{"compound": "Na5HF4", "space_group": "C2/m", "system": "-0.5% biaxial strain in the (010) plane", "method": "r²SCAN", "volume per atom [Å^3/atom]": 12.1}
{"compound": "Al6Si5", "space_group": "R-3c", "system": "+2% uniaxial strain along [0001]", "method": "HSE06", "volume per atom [Å^3/atom]": 19.3}
{"compound": "GeV2C2Sn", "space_group": "I-4m2", "method": "PET-OMat-S (machine-learned potential)", "volume per atom [Å^3/atom]": 16.1}
{"compound": "cubic BaFeO3", "space_group": "Pm-3m", "system": "-2.4% uniaxial strain along [111]", "method": "PBEsol", "volume per atom [Å^3/atom]": 11.8, "measured": "unstrained BaFeO3 (R3m): volume 13.08 Å³/atom (293 K, diffraction)"}
{"compound": "Nb2RuPd3Si4", "space_group": "P-4m2", "system": "at a pressure of 15 GPa", "method": "r²SCAN", "volume per atom [Å^3/atom]": 14.3}
{"compound": "HfTi2W2N5", "space_group": "R3m", "method": "r²SCAN", "volume per atom [Å^3/atom]": 10.1}
{"compound": "Cs2InI5", "space_group": "P4/mmm", "method": "LDA", "volume per atom [Å^3/atom]": 46.4}
{"compound": "K4AuCuAsP", "space_group": "Cm", "system": "at a pressure of 2 GPa", "method": "PET-OMat-S (machine-learned potential)", "volume per atom [Å^3/atom]": 26.4}
{"compound": "Ca2MgCu2", "space_group": "Immm", "method": "BEEF-vdW", "volume per atom [Å^3/atom]": 24.0}
{"compound": "ZrSi3", "space_group": "Pm-3m", "method": "HSE06", "volume per atom [Å^3/atom]": 15.5}
{"compound": "MgCd2Te3", "space_group": "C2", "method": "PET-MAD-S 1.6 (machine-learned potential)", "volume per atom [Å^3/atom]": 30.9}
{"compound": "BaIrGa2", "space_group": "P63/mmc", "method": "SevenNet-0 (machine-learned potential)", "volume per atom [Å^3/atom]": 23.9}
{"compound": "double perovskite Ba2MoNiO6", "method": "r²SCAN", "remark": "not the ground state", "volume per atom [Å^3/atom]": 13.0, "measured": "volume 13.03 Å³/atom (diffraction)"}
{"compound": "Al3B4N6As", "space_group": "R3m", "system": "-0.8% biaxial strain in the (0001) plane", "method": "TPSS", "volume per atom [Å^3/atom]": 8.9}
{"compound": "HfPdPb", "space_group": "Pnma", "method": "r²SCAN", "volume per atom [Å^3/atom]": 21.1}
{"compound": "Pt2Ni3Pb4", "space_group": "P3m1", "method": "PBEsol", "volume per atom [Å^3/atom]": 18.7}
{"compound": "Hf2Pt3Cu3", "space_group": "Pmmm", "system": "at a pressure of 3 GPa", "method": "r²SCAN", "volume per atom [Å^3/atom]": 15.0}
{"compound": "CaWO4", "space_group": "I41/a", "system": "+1% biaxial strain in the (100) plane", "method": "PBEsol", "volume per atom [Å^3/atom]": 13.0, "measured": "unstrained CaWO4 (I41/a): volume 13.04 Å³/atom (298 K, diffraction)"}
{"compound": "HfZr2S2Se4", "space_group": "P3m1", "method": "vdW-DF2", "volume per atom [Å^3/atom]": 27.1}
{"compound": "TiNiAl6", "space_group": "C2/m", "system": "at a pressure of 2.5 GPa", "method": "PBEsol", "volume per atom [Å^3/atom]": 14.5}
{"compound": "M'-LuTaO4", "space_group": "P2/c", "system": "+1% biaxial strain in the (100) plane", "method": "PBEsol", "volume per atom [Å^3/atom]": 12.0, "measured": "unstrained LuTaO4 (P2/c): volume 11.92 Å³/atom (diffraction)"}
{"compound": "VFe5S8", "space_group": "Pm", "system": "at 5 GPa", "method": "PET-OMat-S (machine-learned potential)", "volume per atom [Å^3/atom]": 14.7}
{"compound": "AlCo2Cu4", "space_group": "P1", "method": "r²SCAN", "volume per atom [Å^3/atom]": 11.6}
{"compound": "cubic perovskite BaNbO3", "system": "(111) biaxial strain, ε = +0.5%", "method": "SCAN+rVV10", "volume per atom [Å^3/atom]": 13.7, "measured": "unstrained BaNbO3 (Pm-3m): volume 13.18 Å³/atom (diffraction)"}